How well do first-principles methods describe CsNb4Cl11 (Pmma)?

Volume: calculated: r2SCAN meta-GGA 24.5 Å³/atom; r2SCAN+rVV10 23.3 Å³/atom | lab: 23.32 Å³/atom (diffraction)